According to MACE-MPA-0 (machine-learned potential), rhombohedral CuCo₂O₄ (copper cobaltite) (R3m, no. 160) (+3% uniaxial strain along [0001]) has a volume of 10 Å³ per atom.

According to PBE+D3(BJ), trigonal Ge1 S1 Se1 (P3m1, no. 156) has a volume of 21 Å³ per atom.

At the PBE level, tetragonal Ba2 Bi1 Nb1 O6 (P4/mmm, no. 123) (at 16 GPa) shows a volume of 14 Å³ per atom.

According to PET-OMAD-S (machine-learned potential), B4 magnesium oxide has a volume of 12 Å³ per atom. In the lab, MgO (Fm-3m) shows a volume of 9.35 Å³/atom (300 K, diffraction).

At the MACE-MPA-0 (machine-learned potential) level, orthorhombic Mo1 W1 (Cmme, no. 67) shows a volume of 16 Å³ per atom.

According to PET-OMat-S (machine-learned potential), monoclinic Fe1 Ni1 (C2/m, no. 12) has a volume of 11 Å³ per atom. Experimentally, Fe1 Ni1 (P4/mmm) has a volume of 11.49 Å³/atom (diffraction).

At the SevenNet-l3i5 (machine-learned potential) level, orthorhombic Ba3 O9 Ta1 Ti2 (Cmmm, no. 65) (+0.5% uniaxial strain along [001]) shows a volume of 14 Å³ per atom.

At the r2SCAN+D3(BJ) level, trigonal Ga2 In2 S1 Se3 (P3m1, no. 156) (-2% biaxial strain in the (0001) plane) shows a volume of 25 Å³ per atom.

According to r2SCAN, orthorhombic Si7 Sn1 (Amm2, no. 38) (+2% biaxial strain in the (001) plane) has a volume of 22 Å³ per atom.

According to PBEsol, monoclinic Ge1 N4 Si1 Zn2 (Pc, no. 7) (-2.4% uniaxial strain along [001]) has a volume of 11 Å³ per atom.

At the SevenNet-l3i5+D3(BJ) (machine-learned potential) level, rhombohedral Cd1 In1 O4 Sc1 (R3m, no. 160) (+1.6% biaxial strain in the (0001) plane) shows a volume of 14 Å³ per atom.

At the PET-OMAD-S (machine-learned potential) level, tetragonal Hf1 Nb1 O6 Sr2 (P4/mmm, no. 123) (+2.25% uniaxial strain along [110]) shows a volume of 14 Å³ per atom.

At the r2SCAN level, A15 Nb3Si (Pm-3n) (at 4 GPa) shows a volume of 16 Å³ per atom. In experiments on Nb3Si (Pm-3m) at ambient pressure, the volume is 18.79 Å³/atom (diffraction).

According to PET-OMAD-S+D3(BJ) (machine-learned potential), monoclinic Mo1 O4 W1 (Cm, no. 8) (at 4 GPa) has a volume of 11 Å³ per atom.

According to PBEsol, cubic As1 Au2 (Fd3̄m, no. 227) has a volume of 19 Å³ per atom.

According to CHGNet 0.3.0 (machine-learned potential), zinc-blende ZnS (F-43m) has a volume of 20 Å³ per atom. As measured, it has a volume of 19.84 Å³/atom (diffraction).

At the r2SCAN level, Pb3HfSn2S9 (Cmmm) shows a volume of 25 Å³ per atom.

According to PET-MAD-S 1.6 (machine-learned potential), orthorhombic Au3 K2 (Immm, no. 71) (+2.4% biaxial strain in the (001) plane) has a volume of 28 Å³ per atom. As measured, unstrained Au3 K2 (Immm) has a volume of 27.04 Å³/atom (diffraction).

At the PBEsol level, monoclinic Fe₃Se₄ (triiron tetraselenide) (C2/m, no. 12) shows a volume of 15 Å³ per atom. In experiments on Fe3Se4 (C2/m), the volume is 17.70 Å³/atom (diffraction).

According to PET-OMAD-S (machine-learned potential), trigonal Pb1 S1 Se2 Sn2 (P3m1, no. 156) has a volume of 26 Å³ per atom.

At the PBEsol level, Se (Pmma) (-1.2% biaxial strain in the (100) plane) shows a volume of 22 Å³ per atom. In the lab, unstrained Se (P21/c) shows a volume of 28.47 Å³/atom (173 K, diffraction).

According to PBE+D3(BJ), trigonal Ga7 In1 Se5 Te3 (P3m1, no. 156) has a volume of 27 Å³ per atom.

According to PBEsol, cubic MnO₂ (manganese dioxide) (Fd3̄m, no. 227) (spins ferromagnetic) has a volume of 11 Å³ per atom. When MnO2 (P42/mnm) is measured, the volume is 9.30 Å³/atom (diffraction).

At the PBEsol level, rhombohedral Cd2 Ge1 O6 Si1 (R3̄, no. 148) shows a volume of 10 Å³ per atom.